Simulation summary

HSE06@PBE gives Sn2S3Se [#156] (+3% biaxial strain parallel to (0001), zero out-of-plane strain) a calculated E_gap of 1.60 eV. r²SCAN predicts that SrBi2O6 [P-31m] (+1% uniaxial strain along [11-20]) has a calculated E_gap of 1.65 eV. Measurements on unstrained SrBi2O6 (P-31m) find an optical gap of 1.93 eV (diffuse reflectance). r2SCAN+SOC predicts that hexagonal NbB2 has a calculated E_gap of 0.00 eV. When NbB2 (P6/mmm) is measured, the band gap is 0 eV (a metal, no gap). HSE gives Mn2As2O7 [C2/m] (spins alternating (001) planes) a calculated E_gap of 2.95 eV.